Formula; Space group; Method; Remark; Computed VBM–CBM gap [eV]; expt.
magnesium bismuthate; P42/mnm; DFT-HSE06; -; 1.2; band gap = 1.8 eV (approximate, n-type conducting)
AlInMgS4; P4122; DFT-HSE06; -; 2.8; -
LaHTe; P-6m2; DFT-HSE06; -; 2.5; -
SnBiLiTe3; P3m1; DFT-HSE06; -; 0.8; -
Ba2HfO4; I4/mmm; DD-r²SCANH with spin-orbit coupling; -; 5.8; -
RhLiGeO4; Imma; DFT-HSE06; -; 3.8; -
Rb2PtAs2; Cmcm; r²SCAN+rVV10; -; 0.6; -
ordered Ga0.75Al0.25Sb; P-43m; DFT-HSE06; -; 1.0; -
stillwellite-type BaBAsO5; -; DFT-HSE06; -; 5.8; -
InGeTe3; P-31m; an optimally tuned hybrid with spin-orbit coupling; -; 0.9; -
AlNdCaO4; Cmcm; r²SCAN+rVV10; 4f levels left out; 3.6; -
ZrPd2; I4/mmm; r²SCAN+rVV10; -; 0.0; -
InZn3CuS5; C2221; DD-r²SCANH with spin-orbit coupling; -; 2.5; -
SnZrO4; Cmmm; r²SCAN+rVV10; -; 2.9; -
LiBa3Ti5Ta3O21; Cmc21; TASK; -; 3.2; -
ZrCu2Tl2S4; C2/m; r²SCAN+rVV10; -; 0.3; -
LaSbS3; Pnma; DFT-HSE06; -; 1.8; -
Sr6ScAlB6O18; R-3; r²SCANh; -; 6.5; -
NiNbB2; Pnma; DFT-r2SCAN; -; 0.0; -
IrRu5; P-62m; r²SCAN+rVV10; -; 0.0; -
LiKS; P63/mmc; r²SCAN+rVV10; -; 3.4; -
GeSiSe3; P21/c; DFT-HSE06; -; 2.4; -
In5AgS8; R-3m; DFT-HSE06; -; 0.5; In5AgS8 (alloy, Fd-3m): band gap = 1.9 eV (20 K, optical absorption edge)
Zr4N; Cmce; r²SCAN+rVV10; -; 0.0; -